BrSbZn₂ [R3̄m, No. 166] by PBE (remark: without LO-TO splitting) → top zone-centre optical mode 164 cm^-1
BrCsF₂Ga [Imm2, No. 44] by PET-MAD-S 1.6 (machine-learned potential) (remark: without LO-TO splitting) → top zone-centre optical mode 616 cm^-1
Cu2NCl [C2] by PET-OMAD-S (machine-learned potential) (remark: without LO-TO splitting) → top zone-centre optical mode 573 cm^-1
GeSi₄Sn [Imm2, No. 44], -2.25% equibiaxial strain in (001), other strain components zero by PBEsol (remark: without LO-TO splitting) → top zone-centre optical mode 488 cm^-1
hexagonal BN, under uniaxial strain of +1.6% in the [112̄0] direction, other dimensions fixed by LDA (remark: without LO-TO splitting) → top zone-centre optical mode 1387 cm^-1 [experiment: unstrained BN (hexagonal, AA' stacking, P63/mmc): highest zone-centre phonon = 1366 cm⁻¹ (Raman spectroscopy)]
AuBiS2 [P3m1] by PET-OMAD-S (machine-learned potential) (remark: without LO-TO splitting) → top zone-centre optical mode 271 cm^-1
Ga₂SeTe [R3m, No. 160] by revPBE+D3(BJ) (remark: without LO-TO splitting) → top zone-centre optical mode 295 cm^-1
S₂Ti [P3̄m1, No. 164] by LDA (remark: without LO-TO splitting) → top zone-centre optical mode 394 cm^-1
CCd₂In [Cmcm, No. 63] by MACE-MPA-0 (machine-learned potential) (remark: without LO-TO splitting) → top zone-centre optical mode 449 cm^-1
AsGaPTl [Pmm2, No. 25], under uniaxial strain of +2% in the [001] direction, other dimensions fixed by LDA (remark: without LO-TO splitting) → top zone-centre optical mode 320 cm^-1
BaS₃Ti [R3m, No. 160] by MACE-MPA-0 (machine-learned potential) (remark: without LO-TO splitting) → top zone-centre optical mode 344 cm^-1 [experiment: BaS3Ti (hexagonal room-temperature phase, P63cm): highest zone-centre phonon = 385 cm⁻¹ (300 K, polarized Raman)]
wurtzite GaP [P6₃mc, No. 186] by r²SCAN+D3(BJ) (remark: without LO-TO splitting) → top zone-centre optical mode 386 cm^-1 [experiment: GaP (F-43m): highest zone-centre phonon = 364.2 cm⁻¹ (far-infrared ellipsometry)]
Al₅GaN₆ [P31m, No. 157] by r2SCAN (remark: without LO-TO splitting) → top zone-centre optical mode 737 cm^-1
HfTe₄W, two-dimensional crystal, biaxial strain ε∥ = +1.5% by MACE-MPA-0 (machine-learned potential) (remark: without LO-TO splitting) → top zone-centre optical mode 199 cm^-1
CdMoO₆Te [P4̄2₁m, No. 113], biaxially strained by +1% in the (001) plane by PBE+D3(BJ) (remark: without LO-TO splitting) → top zone-centre optical mode 939 cm^-1
CaO₆PbRu₂ [I4̄2m, No. 121] by SevenNet-l3i5 (machine-learned potential) (remark: without LO-TO splitting) → top zone-centre optical mode 564 cm^-1